Q: What does DFT (LDA) give for In2Al2SbAs3 [P-4m2] (+1.5% strain along the [001] axis, no transverse cell relaxation)?
A: The strain energy is 1.611 meV atom⁻¹ and the uniaxial stress (+ tensile, − compressive) is 1.293 GPa.

Task: estimate the DFT-PBEsol result for Ni5SnSb [P4/mmm].
Answer: lowest zone-centre optic mode frequency (negative when imaginary) 105.5 cm-1, phonon resistivity ρ_ph perpendicular to c at T = 300 K 17.69 micro-ohm cm, 300 K lattice-scattering resistivity along c 11.64 micro-ohm cm, electron-phonon coupling parameter 0.208 and electron mean free path λ (300 K) 9.163 nm

Q: What does PET-MAD-S 1.6 (machine-learned potential) give for Al2B3P4As [R3m]?
A: The K_0 is 109 GPa.

Q: What does DFT-PBEsol give for Pb2Cd2SSe3 [Pm]?
A: The K_0 is 64 GPa.

Q: What does PET-OMAD-S (machine-learned potential) give for Ca2CrMoO8 [I-4m2]?
A: The polycrystalline shear modulus in the Voigt-Reuss-Hill approximation is 29.27 GPa, the modulus of elasticity (Hill average) is 77.67 GPa, the maximum zone-centre vibrational frequency of the computational cell is 926.2 cm-1, the ΔH_mix relative to CaCrO4 (I41/amd) and CaMoO4 (I41/amd) is 1.216 meV atom⁻¹, the Hill-averaged Poisson ratio is 0.327 and the longitudinal wave speed c_L in a polycrystal is 5.712 km/s.

Experiment gives CuSbS2 (Pnma) a = 6.016, b = 3.797, c = 14.499 Å (powder XRD, on the paper's own axes). Experiment gives unstrained CuSbS2 (chalcostibite, Pnma) a density of 4.95 g/cm³.
Task: estimate the DFT-HSE06 result for chalcostibite copper antimony disulfide [Pnma] (+2.4% uniaxial deformation along [100]).
Answer: cell parameter a 6.213 Å, cell length b 3.795 Å, c-axis length 14.50 Å, density ρ 4.845 g cm⁻³, average nearest-neighbor distance 2.360 Å and minimum first-shell distance around S 2.332 Å

Task: estimate the DFT-PBEsol result for TaNb2Au6Ga3 [Cmmm].
Answer: heat of formation -0.15 eV/atom

Task: estimate the r2SCAN+rVV10 result for Mg6NPSb2 [Fm-3m].
Answer: mean atomic volume 19.2 Å3/atom

Q: What does PBEsol+SOC give for lead polonide [F-43m] (remark: doubtful: the cell is unstable against strain in DFT)?
A: The elastic tensor component C11 is 23.47 GPa, the elastic tensor component C12 is 23.19 GPa and the elastic tensor component C44 is -6.21 GPa.

Task: estimate the DFT-PBEsol result for PtZnF4 [I-4].
Answer: lowest zone-centre optic mode frequency (negative when imaginary) 76.51 cm-1

Task: estimate the B1WC result for Li2H6PtO6 [P-3] (-2.25% (0001) biaxial strain, out-of-plane dimension fixed).
Answer: calculated lowest direct bandgap 4.412 eV

Task: estimate the DFT-r2SCAN result for Cs3AgTe [P63/m] (remark: without LO-TO splitting).
Answer: highest optical phonon frequency at Γ 141 cm-1

Task: estimate the vdW-DF-C09 result for TlLiCu2Br4 [I222].
Answer: mean atomic volume 25.9 Å3/atom

Q: What does GW (G0W0 from PBE) give for TaAu2 [P6/mmm]?
A: The electronic density of states near the Fermi level (within about 0.2 eV) is 0.277 states/eV per atom and the average v_F is 7.460 10⁵ m/s.

Task: estimate the DFT-r2SCAN result for Zr2Zn2GaGe [P-6m2].
Answer: product of resistivity and electron mean free path along the c direction 10.16 10⁻¹⁶ Ω m²

Q: What does DFT (LDA) give for Mg2CdTe3 [Cc]?
A: The mean atomic volume is 32.5 Å3/atom.

Task: estimate the MGGAC result for CaBi2O6 [P-31m].
Answer: electron effective mass m* 0.39 m0

Task: estimate the DFT-PBEsol result for rubidium hydrogen sulfide [Cmcm] (at 6 GPa).
Answer: calculated electronic band gap 2.53 eV

Task: estimate the TM result for Mo6AlSn [Pm-3].
Answer: mean atomic volume 15.8 Å3/atom

Q: What does DFT-r2SCAN give for Zr2TiAu [P4/mmm]?
A: The heat of formation is -0.31 eV/atom.

Q: What does DFT-HSE06 give for Ni2SnSb [R-3m] (remark: doubtful: it relaxed to a cell whose proportions differ from the given one's by over 8%)?
A: The calculated electronic band gap is 0.00 eV.

Q: What does HISS give for Pd5Cu [P4/mmm]?
A: The electronic density of states near the Fermi level (within about 0.2 eV) is 0.668 states/eV per atom.

Q: What does LAK give for MoPt3Cu2 [P4/mmm]?
A: The electronic density of states near the Fermi level (within about 0.2 eV) is 0.546 states/eV per atom.

Task: estimate the M05 result for K3OCl [P4/mbm].
Answer: calculated electronic band gap 2.98 eV

Q: What does MS0 give for In2Ga3P3Te3 [Pmm2]?
A: The mean atomic volume is 26.8 Å3/atom.

Q: What does DFT-r2SCAN give for H2AsPZrO6 [P3] (remark: doubtful: it includes the strain energy of another functional's geometry)?
A: The heat of formation is -1.95 eV/atom.

Task: estimate the DFT (LDA) result for Zn2PN3 [Cmc21] (-1% uniaxial deformation along [100]).
Answer: strain energy 0.906 meV atom⁻¹ and uniaxial stress (+ tensile, − compressive) -2.872 GPa

Q: What does DFT-PBEsol give for Cd2Zn2S3Te [R3m]?
A: The heat of formation is -0.57 eV/atom.

In experiments on ZrC (Fm-3m), the Poisson's ratio is 0.192, the longitudinal speed of sound is 8.24 km/s (298 K) and the Debye temperature is 649 K (calorimetric, per gram-atom basis, average or preferred value, low-temperature heat capacity).
Q: What does DFT-r2SCAN give for rock-salt zirconium monocarbide?
A: The Hill-averaged Poisson ratio is 0.201, the longitudinal wave speed c_L in a polycrystal is 8.387 km/s, the polycrystalline transverse sound velocity is 5.131 km/s and the elastic-constant Debye temperature T_D is 715.7 K.

Q: What does MACE-MPA-0 (machine-learned potential) give for MoSi2-type Cr2Al (remark: without LO-TO splitting)?
A: The highest optical phonon frequency at Γ is 343 cm-1.

Task: estimate the LDA (VWN) result for infinite-layer SrCuO2 [P4/mmm] (-0.8% biaxial strain in the (001) plane).
Answer: electronic density of states near the Fermi level (within about 0.2 eV) 0.175 states/eV per atom and average v_F 6.852 10⁵ m/s

Task: estimate the MACE-MPA-0 (machine-learned potential) result for In4GaP3As2 [R3m] (-1.5% uniaxial deformation along [11-20]).
Answer: mean atomic volume 26.6 Å3/atom